{"formula": "chalcopyrite CuBS2", "case": "selenium on the sulfur site (Se_{S}), 1 in 16", "measured": "CuBS2 (I-42d): optical gap = 3.61 eV (at an unstated temperature, by diffuse reflectance, on a powder)", "xc": "HSE06", "computed width of the largest electronic gap close to EF [eV]": 2.742, "computed E_LUMO − E_HOMO [eV]": 2.742}